cesium tin iodide (Pnma, No. 62) by r²SCAN (remark: it relaxed far from the starting structure) -> volume 47.3 Å³ per atom [experiment: volume = 43.59 Å³/atom (300 K, diffraction)]
La10OSe14 (I41/acd, No. 142) by PBE -> volume 27.1 Å³ per atom [experiment: volume = 26.52 Å³/atom (153 K, diffraction)]